crystal & symmetry & theory & compression modulus [GPa] & experiment \\
\hline
cubic RhNiCuGa & F$\bar{4}$3m, No. 216 & MACE-MPA-0 (machine-learned potential) & 177 & - \\
orthorhombic Ir$_{2}$Pd$_{2}$CoNi$_{3}$Si$_{4}$ & Fmm2, No. 42 & r2SCAN & 233 & - \\
tetragonal TaPd$_{8}$ & I4/mmm, No. 139 & PET-MAD-S 1.6 (machine-learned potential) & 168 & - \\
monoclinic CaNi$_{2}$In$_{2}$ & C2/m, No. 12 & PBEsol & 73 & - \\
MgLu2TiO6 & P21/c & SevenNet-l3i5 (machine-learned potential) & 166 & - \\
monoclinic Mg$_{2}$TaN$_{3}$ & C2/m, No. 12 & PET-MAD-S 1.6 (machine-learned potential) & 189 & - \\
hexagonal Nb$_{2}$RhAl$_{3}$ & P6$_{3}$/mmc, No. 194 & PBEsol & 175 & - \\
Zr2Rh2SbAs & P-4m2 & PET-MAD-S 1.6 (machine-learned potential) & 139 & - \\
tetragonal MgRh$_{3}$In$_{2}$ & P4/mmm, No. 123 & PBEsol & 158 & - \\
Na2Pb2S3 & C2/m & PBEsol & 25 & - \\
orthorhombic NbAu$_{2}$ & Cmmm, No. 65 & PET-OMat-S (machine-learned potential) & 182 & - \\
monoclinic K2Al2SeSTe2 & C2, no. 5 & HSE06 & 25 & - \\
IrPdPtAgO6 & R3 & HSE06 & 189 & - \\
Cu2HPS4 & P1 & r2SCAN & 50 & - \\
Ti6Ru5Ir & Immm & MACE-MPA-0 (machine-learned potential) & 227 & - \\
CrW5Pt2 & P-4m2 & SevenNet-0 (machine-learned potential) & 309 & - \\
tetragonal CdS & P4$_{2}$/mnm, No. 136 & PBEsol & 56 & CdS (P63mc): bulk modulus 59 GPa \\
cubic BaPdIn & P2$_{1}$3, No. 198 & PET-OMat-S (machine-learned potential) & 35 & - \\
orthorhombic Ge$_{5}$Si$_{7}$ & Pmm2, No. 25 & GFN1-xTB (tight binding) & 78 & - \\
tetragonal MnCuO$_{2}$ & I4$_{1}$22, No. 98 & SevenNet-l3i5 (machine-learned potential) & 128 & MnCuO2 (monoclinic distorted delafossite, C2/m): bulk modulus 116 GPa (powder, synchrotron XRD in diamond anvil cell) \\
Al2MoW4 & R-3m & PET-OMat-S (machine-learned potential) & 212 & - \\
Fe2PdNi & I4/mmm & r2SCAN & 184 & - \\
tetragonal MgAgZn$_{2}$ & I$\bar{4}$m2, No. 119 & PET-OMat-S (machine-learned potential) & 64 & - \\
V4AlC2P & P-6m2 & PBEsol & 205 & - \\